## InGa$_{2}$Sc$_{3}$N$_{6}$ (indium gallium scandium nitride) (#38), (001) biaxial strain, ε = -2%
PET-MAD-S 1.6 (machine-learned potential) results
volume per atom: 12.5 Å3/atom

## Ti$_{3}$Co$_{2}$Cu$_{2}$ intermetallic (#139), at a pressure of 6 GPa
MACE-MPA-0 (machine-learned potential) results
volume per atom: 13.2 Å3/atom

## MoTa$_{2}$Si$_{2}$C$_{5}$ (#156)
DFT-PBEsol results
volume per atom: 12.2 Å3/atom

## MoSi$_{2}$C$_{3}$ (#36)
DFT-r2SCAN results
volume per atom: 11.2 Å3/atom

## Pt6GaGe (I-42m), -1.6% biaxial strain in the (001) plane
DFT-r2SCAN results
volume per atom: 14.9 Å3/atom

## CoNiAl$_{12}$ intermetallic (#2), +2.4% uniaxial deformation along [001]
DFT-PBEsol results
volume per atom: 15.3 Å3/atom

## lithium hexafluorotitanate (#136), (100) biaxial strain, ε = +0.8%
DFT-r2SCAN results
volume per atom: 10.5 Å3/atom
measured: unstrained Li2TiF6 (P42/mnm): volume = 10.64 Å³/atom (diffraction)

## CdCa$_{2}$O$_{2}$I$_{2}$ (#12)
DFT-r2SCAN results
volume per atom: 24.1 Å3/atom

## CaPbMo$_{2}$O$_{8}$ (calcium lead molybdenum oxide) (#82)
DFT-PBEsol results
volume per atom: 13.8 Å3/atom

## La$_{5}$As$_{4}$P (#139)
PET-OMat-S (machine-learned potential) results
volume per atom: 29.3 Å3/atom

## Sn$_{3}$Ge$_{7}$Si$_{2}$ (#8), (010) biaxial strain, ε = -1%
GFN1-xTB (tight binding) results
volume per atom: 25.4 Å3/atom

## Ag5Al4 (P63/mcm)
DFT-r2SCAN results
volume per atom: 16.5 Å3/atom